Calculated properties

Cr4ZnMnS8 (I-4m2), Ti_Cr, 1 in every 8 substituted
functional: DFT (r2SCAN)
theoretical max. energy gap near E_F: 0.606 eV
theoretical HOMO-LUMO energy gap ΔE_HL: 0.167 eV

SnSb3 (R-3m), Pb_Sb, 1 in every 24 substituted
functional: DFT (r2SCAN)
substitutional energy: 0.30 eV

Mo4GaGeC2 (P-6m2)
functional: hybrid DFT (HSE06)
near-Fermi-level density of states (DOS, window half-width ≈ 0.2 eV): 0.406 states/eV per atom

YNbSn (P4/nmm), neutral Sn vacancy, 24-atom cell
functional: optB88-vdW
near-Fermi-level density of states (DOS, window half-width ≈ 0.4 eV): 0.961 states/eV per atom

SnSrS2F (P4/nmm), Va_Sr[0], 40 atoms per supercell
functional: DFT (r2SCAN)
remark: doubtful
near-Fermi-level density of states (DOS, window half-width ≈ 0.4 eV): 0.258 states/eV per atom

Sc2AuAg3 (P4mm), Pb substituting for Ag (next to 5 Ag and 5 Sc), 1 in 12
functional: DFT (PBEsol)
substitutional energy: 0.35 eV

ZnCu5O8 (I-4m2), Cd_Cu (4-fold site), 1 in every 10 substituted
functional: DFT (LDA)
remark: doubtful: it includes the strain energy of another functional's geometry
substitutional energy: -0.81 eV

NiSi (P4/mmm), (101) face, t_film = 10.1 Å
functional: DFT (r2SCAN)
theoretical E_g: 0.00 eV
lab value: bulk NiSi (Pnma): band gap 0 eV (a metal, no gap)

Pt2SrGe (P6_3/mmc), (10-10) face, t_film = 11.3 Å
functional: hybrid DFT (HSE06)
remark: doubtful: it includes the strain energy of another functional's geometry
surface energy per unit area: 1.29 J/m2

Y8As3Te4Se (R-3m), neutral Te vacancy (site 2 of 2), 32-atom cell
functional: HISS
near-Fermi-level density of states (DOS, window half-width ≈ 0.4 eV): 0.341 states/eV per atom

Hf6N2O (P-31m), P_N, 1 in every 6 substituted
functional: DFT (PBEsol)
substitutional energy: 2.30 eV

TaSi (P2_13), (001) face, t_film = 7.5 Å
functional: DFT (r2SCAN)
surface energy per unit area: 2.32 J/m2

PtMo12Ge3 (Pmmm), As_Ge (site 2 of 2), 1 in every 6 substituted
functional: hybrid DFT (HSE06)
remark: doubtful: the cell isn't fully relaxed
substitutional energy: 0.29 eV

AlIrRuTi, (110) slab, around 11 angstroms thick, outermost aluminum swapped out for thallium
functional: SG4
work function: 4.23 eV

ZnHgCdSe3 (Cm), (010) face, t_film = 10.5 Å
functional: optB86b-vdW
CBM depth below vacuum: 4.71 eV

AlTa2 (I4_1/amd), (001) face, t_film = 12.9 Å
functional: r²SCAN+SOC
work function: 4.59 eV

CuLaO3 (Ama2)
functional: MACE-MPA-0 (machine-learned potential)
formation energy from the elements: -2.19 eV atom⁻¹

Zn5CdSe6 (Cm), P_Se (site 1 of 6), 1 in every 18 substituted
functional: DFT (PBEsol)
theoretical max. energy gap near E_F: 1.065 eV
theoretical HOMO-LUMO energy gap ΔE_HL: 0.000 eV
lab value: undoped Zn5CdSe6 (alloy, F-43m): band gap 2.43 eV (295 K, free-exciton photoluminescence)

CoMoNb2 (Fm-3m), (110) face, t_film = 8.8 Å
functional: rev-vdW-DF2
remark: doubtful: it includes the strain energy of another functional's geometry
surface energy per unit area: 2.56 J/m2

InTi3N (C2/m), Pb_In, 1 in every 6 substituted
functional: OFR2
remark: doubtful: it includes the strain energy of another functional's geometry
substitutional energy: 0.35 eV

SnHf3Te4 (I4mm)
functional: hybrid DFT (HSE06)
theoretical E_g: 0.28 eV

Zn4AuCa2Si3 (P-4m2)
functional: DFT (r2SCAN)
a: 4.100 angstrom
c lattice constant: 10.76 angstrom

MoW2S6 (P1), As_S (site 5 of 6), 1 in every 24 substituted
functional: MACE-MPA-0 (machine-learned potential)
remark: doubtful: it includes the strain energy of another functional's geometry
substitutional energy: 1.79 eV

A15 Mo3Si (Pm-3n), Co substituting for Mo, 1 in 24
functional: hybrid DFT (HSE06)
near-Fermi-level density of states (DOS, window half-width ≈ 0.4 eV): 0.381 states/eV per atom
degree of spin polarisation around E_F: 0.37 %
total spin moment m_s of the cell: 2.534 μ_B
largest local magnetic moment (spin contribution): 2.152 μ_B

alpha-PbO2-type SnO2 (Pbcn), Ag substituting for Sn, 1 in 8
functional: hybrid DFT (HSE06)
substitutional energy: 7.87 eV

Mg3Y3Cu2Ga (P31m), neutral Cu vacancy, 27-atom cell, from the pure elements
functional: DFT (LDA)
remark: doubtful: it includes the strain energy of another functional's geometry
E_form: 1.16 eV

TmMnO3 (Pnma)
functional: DFT (PBEsol)
a: 5.448 angstrom
cell length b: 7.418 angstrom
c lattice constant: 5.201 angstrom
density: 8.591 g/cm^3
average nearest-neighbor distance: 1.998 angstrom
closest atom–atom distance: 1.921 angstrom
lab value: a = 5.809, b = 7.318, c = 5.228 Å (orthorhombic perovskite, powder, 300 K, Pnma setting, diffraction, on the paper's own axes)

Cd2Pb4Se5Te (P-3m1), Pb_Se[0] (site 1 of 3), 36 atoms per supercell
functional: hybrid DFT (HSE06)
theoretical max. energy gap near E_F: 0.218 eV
theoretical HOMO-LUMO energy gap ΔE_HL: 0.084 eV
total spin moment m_s of the cell: 0.000 μ_B
largest local magnetic moment (spin contribution): 0.000 μ_B

In6N2P3Sb (Pm), Va_N[0] (site 1 of 2), 24-atom cell, chemical potentials of the pure elements
functional: hybrid DFT (HSE06)
remark: doubtful: it includes the strain energy of another functional's geometry
E_form: -0.11 eV

AlGa2BAs4 (Cm), Va_As[0] (site 4 of 4), 48-atom cell, chemical potentials of the pure elements
functional: hybrid DFT (HSE06)
remark: doubtful: it includes the strain energy of another functional's geometry
E_form: 4.03 eV

Sn4Pt3La2Mg (C222), Ga_Sn (site 3 of 3), 1 in every 12 substituted
functional: hybrid DFT (HSE06)
near-Fermi-level density of states (DOS, window half-width ≈ 0.4 eV): 0.346 states/eV per atom

In2Ca2SrGe (Cmcm), Va_Ge[0], 36 atoms per supercell
functional: DFT (r2SCAN)
avg. 1NN radial relaxation around the defect (+ outward, − inward): 0.093 angstrom
maximum change in position of a host atom: 0.184 angstrom